Simulation summary

PBE0 predicts that Mg2Zn3SSe4 (R3m, No. 160) has a computed Eg^dir of 3.301 eV, a Voigt–Reuss–Hill shear modulus of 23.40 GPa, a Hill-averaged Young's modulus of 61.93 GPa, an elastic modulus C11 of 95.86 GPa, an elastic modulus C12 of 41.06 GPa and an elastic modulus C13 of 35.82 GPa.
r2SCAN+D3(BJ) gives Tl3InH4S4 (P1, No. 1) a V/N of 23 A^3/atom.
rev-vdW-DF2 gives BaCaSnBi (Pmmm) a density of electronic states g(E) within roughly 0.2 eV on either side of the Fermi level of 0.538 states/eV per atom and a ⟨vF⟩ of 7.424 10⁵ m/s.
LDA gives PtGaSi (F-43m, No. 216) a V/N of 16 A^3/atom.
r2SCAN predicts that PtNiGe2Si2 (R-3m, No. 166) (-1.2% uniaxial strain parallel to [0001]) has a density of electronic states g(E) within roughly 0.2 eV on either side of the Fermi level of 0.310 states/eV per atom, an E_strain of 0.965 meV/atom and a uniaxial tensile stress (negative in compression) of -1.669 GPa.
r2SCAN+D3(BJ) gives Bi6S2Se2Te5 (C2/m, No. 12) an average bond length from Bi to its 6 closest atoms of 3.042 Å.
PBEsol predicts that orthorhombic perovskite barium titanate has a V/N of 13 A^3/atom. When BaTiO3 (Amm2) is measured, the volume is 12.87 Å³/atom (diffraction).
PBEsol predicts that Na (Im-3m) (-2.25% biaxial strain in the (111) plane, other dimensions held) has an intrinsic resistivity at 300 K of 3 μΩ cm. In the lab, unstrained Na (Im-3m) shows a resistivity of 4.76 μΩ cm (298 K).
OFR2 predicts that A15 Nb3Au ((111)-plane biaxial strain: -1.5%) has a V/N of 17 A^3/atom. Experimentally, unstrained Nb3Au (Pm-3n) has a volume of 17.66 Å³/atom (diffraction).
r2SCAN+rVV10 gives Na2Li4AcScP4 (C2/m, No. 12) (remark: doubtful) a conduction-band effective mass of 0.55 m₀.
vdW-DF2 predicts that Mo2RhCu (P4/mmm) has a density of electronic states g(E) within roughly 0.2 eV on either side of the Fermi level of 1.160 states/eV per atom and a ⟨vF⟩ of 3.311 10⁵ m/s.
HISS+SOC gives BPO4 (boron phosphate) (F-43m, No. 216) a computed Eg^dir of 8.593 eV.